When trigonal AlSiCN (P3m1) (at 4 GPa) is calculated with DFT-LDA, the volume is 10.1 Å³/atom.
When tetragonal CrCoPd2 (P4/mmm) is calculated with MACE-MPA-0 (machine-learned potential), the volume is 14.0 Å³/atom.
We ran r²SCAN on cubic HfZr3Ir4As4 (P-43m) and found that its volume is 19.1 Å³/atom.
When trigonal palladium(IV) oxide (PdO2) (P-3m1) is calculated with PET-MAD-S 1.6+D3(BJ) (machine-learned potential), the volume is 11.1 Å³/atom.
When rhombohedral rubidium hexafluoroiridate(V) (RbIrF6) (R-3m) is calculated with HSE, the volume is 17.6 Å³/atom.
Experimentally, SnO2 (P42/mnm) has a volume of 11.97 Å³/atom (diffraction). We ran rigid-ion Morse (force field) on triclinic tin(IV) oxide (SnO2) (P1) and found that its volume is 32.0 Å³/atom.
We ran GGA-PBEsol on tetragonal RbCd4P2As (P4/mmm) and found that its volume is 25.2 Å³/atom.
When rhombohedral CsIrS2 (R-3m) is calculated with SOGGA, the volume is 21.4 Å³/atom.
We ran DFT-LDA on monoclinic HPbSI (C2/m) and found that its volume is 23.6 Å³/atom.
We ran PET-MAD-S 1.6 (machine-learned potential) on monoclinic CsH2N (P21/m) and found that its volume is 17.6 Å³/atom.
We ran GGA-PBEsol on monoclinic Cs2NaTaTeSe3 (Cm) and found that its volume is 35.8 Å³/atom.
We ran HSEsol on monoclinic Mg2Cd2STe3 (Cm) and found that its volume is 30.7 Å³/atom.
Measurements on unstrained SrO (Fm-3m) find a volume of 17.01 Å³/atom (diffraction). We ran DFT-LDA on rock-salt strontium monoxide (Fm-3m) (-2.4% uniaxial strain along [111]) and found that its volume is 16.1 Å³/atom.
Measurements on unstrained GaN (P63mc) find a volume of 11.52 Å³/atom (diffraction). We ran GGA-PBEsol on wurtzite gallium mononitride (+2.4% uniaxial strain along [11-20]) and found that its volume is 11.5 Å³/atom.
When orthorhombic Ba4ZrSnO8 (Cmmm) is calculated with GGA-PBEsol, the volume is 16.3 Å³/atom.
When hexagonal pentacopper silicide (Cu5Si) (P-62m) is calculated with GGA-PBEsol, the volume is 11.4 Å³/atom.